Na$_{6}$O$_{2}$ClBr in P4/mmm, tetragonal
functional: r2SCAN
remark: doubtful: it includes the strain energy of another functional's geometry
E$_{f}$: -1.6 eV atom⁻¹

Li$_{2}$Zn$_{3}$Te$_{4}$ in P-43m, cubic, -0.8% isotropic strain within the (111) plane
functional: PBEsol
lattice parameter a: 6.140 Å
density ρ: 5.168 g/cm3
mean NN distance: 2.651 Å
shortest Te nearest-neighbour distance: 2.639 Å
maximum first-shell bond length around tellurium: 2.681 Å
(111) out-of-plane strain: 0.568 %

NiAgCu$_{2}$ in R3m, rhombohedral
functional: LDA
density of states N(E) averaged over approximately E$_{F}$ ± 0.2 eV: 0.538 states/eV per atom
mean Fermi velocity ⟨v$_{F}$⟩: 5.409 10⁵ m/s

Hf$_{8}$Al$_{4}$CN$_{3}$ in P-3m1, trigonal, under biaxial strain of +4.5% in the (0001) plane, other dimensions fixed
functional: PBEsol
mean NN distance: 2.461 Å
shortest Hf nearest-neighbour distance: 2.271 Å
maximum first-shell bond length around hafnium: 2.286 Å

Fe3NiB2 in Cmcm, +2% biaxial strain in the (001) plane
functional: r2SCAN
maximum first-shell bond length around iron: 2.789 Å
(001) out-of-plane strain: -1.779 %

Ba$_{2}$ZrTiO$_{6}$ in Amm2, orthorhombic
functional: MACE-MPA-0 (machine-learned potential)
V/N: 15 Å^3/atom

MoSiC$_{2}$ in P6$_{3}$mc, hexagonal
functional: PET-MAD-S 1.6 (machine-learned potential)
E$_{f}$: 0.2 eV atom⁻¹

VTaC$_{2}$ in P-6m2, hexagonal
functional: PBE
E$_{f}$: -0.4 eV atom⁻¹

GeBi$_{2}$Se$_{2}$Te$_{2}$, two-dimensional crystal
functional: PBEsol
computed minimum direct energy gap: 0.692 eV

TaCuIrCo in Pmmm
functional: vdW-DF
remark: doubtful: it includes the strain energy of another functional's geometry
E$_{f}$: -0.3 eV atom⁻¹

SnSiO$_{4}$ in F-43m, cubic
functional: PBEsol
polycrystalline longitudinal elastic wave velocity v$_{l}$: 7.323 km/s
v$_{t}$ (polycrystal): 2.953 km/s
Debye temperature from elastic wave velocities: 353.1 K

CdHgMg$_{2}$Se$_{4}$ in Pmm2, orthorhombic
functional: RPBE
V/N: 30 Å^3/atom

Cd$_{3}$ZnSe$_{2}$Te$_{2}$ in Cm, monoclinic, -2% uniaxial deformation along [001]
functional: Stillinger-Weber (force field)
V/N: 29 Å^3/atom

TiSnS$_{4}$ in P3m1, trigonal
functional: PBE+D3(BJ)
remark: doubtful
m$_{h}$* (harmonic average over directions): 0.748 mₑ

SnSiGe$_{2}$ in P-4m2, tetragonal
functional: PBE0
computed VBM–CBM gap: 1.1 eV

TiW$_{2}$HfSi$_{4}$ in Pmm2, orthorhombic
functional: PBE
density of states N(E) averaged over approximately E$_{F}$ ± 0.2 eV: 0.394 states/eV per atom

AlSb in P4/nmm, tetragonal
functional: LDA
V/N: 22 Å^3/atom
lab value: AlSb (F-43m): volume 28.86 Å³/atom (diffraction)

Al2Ti in Immm
functional: r2SCAN
density of states N(E) averaged over approximately E$_{F}$ ± 0.2 eV: 0.869 states/eV per atom
mean Fermi velocity ⟨v$_{F}$⟩: 3.460 10⁵ m/s

Ga$_{2}$AsCl in Pmn2$_{1}$, orthorhombic, -1% isotropic strain within the (001) plane
functional: PBEsol
remark: without LO-TO splitting
highest Γ-point phonon frequency: 292 cm⁻¹

ZrMoN$_{2}$ in P-3m1, trigonal
functional: PET-OMAD-S (machine-learned potential)
Voigt–Reuss–Hill shear modulus: 183.5 GPa
aggregate Young's modulus Y (VRH): 452.3 GPa
single-crystal elastic constant C11: 455.4 GPa
single-crystal elastic constant C12: 134.7 GPa
single-crystal elastic constant C13: 192.0 GPa
single-crystal elastic constant C33: 639.5 GPa

CdZnSSe in P3m1
functional: GW (G0W0@PBE)
computed VBM–CBM gap: 1.3 eV
lab value: Cd0.5Zn0.5S0.5Se0.5 (wurtzite, P63mc): band gap 2.45 eV (film, 300 K, optical transmission)

Hf$_{2}$WMoN$_{4}$ in C2/m, monoclinic, +2.4% strain along [010], no Poisson relaxation
functional: r2SCAN
density of states N(E) averaged over approximately E$_{F}$ ± 0.2 eV: 0.261 states/eV per atom
energy difference ΔE with respect to the unstrained lattice: 9.309 meV per atom
uniaxial stress (tension positive): 11.23 GPa

CdHgSe$_{2}$ in R3m, rhombohedral
functional: revPBE+D3
V/N: 29 Å^3/atom

PdAuAg$_{2}$ in Pmm2, orthorhombic
functional: r2SCAN+rVV10
remark: doubtful: it includes the strain energy of another functional's geometry
E$_{f}$: -0.1 eV atom⁻¹